Computed values

1. barium lead zirconium oxide (BaPbZr2O6) in P4/mmm, uniaxial strain ε = +3% along [110]: rSCAN computed lowest direct band-gap energy E_dir 3.847 eV
2. W2Mo2Se7Te in Pm, (100) plane strained biaxially by +0.75%: HSE06@PBE computed lowest direct band-gap energy E_dir 1.685 eV
3. Sr3P2O8 in R-3m, lattice fixed to that of Ba3P2O8: GGA-PBEsol computed lowest direct band-gap energy E_dir 4.796 eV
4. KGaSe2 in I-42d, +2.4% biaxial strain in the (001) plane: GGA-PBEsol computed lowest direct band-gap energy E_dir 1.517 eV
5. lutetium tantalate in P-4m2, under 10 GPa: HSE06@PBE computed lowest direct band-gap energy E_dir 5.162 eV
6. cubic silicon nitride: PBE0@PBE computed lowest direct band-gap energy E_dir 5.445 eV [lab value: band gap = 5.05 eV (γ, spinel)]
7. Na3PS4 in I-43m, +1.5% uniaxial strain along [111]: GGA-PBEsol computed lowest direct band-gap energy E_dir 2.112 eV [lab value: unstrained Na3PS4 (P-421c): band gap = 4.05 eV (powder, UV-vis diffuse reflectance)]
8. cubic Rb3Bi in Fm-3m, +1.6% uniaxial strain along [110], other dimensions held: r²SCAN computed lowest direct band-gap energy E_dir 0.612 eV
9. Be2Cd2SeTe3 in R3m: GGA-PBE computed lowest direct band-gap energy E_dir 0.844 eV
10. GeBi2Te4, ultrathin sheet: PBE0@PBE computed lowest direct band-gap energy E_dir 1.506 eV
11. lithium bismuthate in R3c: HSE06@PBE computed lowest direct band-gap energy E_dir 1.954 eV [lab value: LiBiO3 (Pccn): optical gap = 1.8 eV (diffuse reflectance)]
12. β-gallium selenide in P63/mmc, initial space group P63/mmc: HSE06 computed lowest direct band-gap energy E_dir 1.746 eV [lab value: smallest direct gap = 1.97 eV (powder, diffuse reflectance)]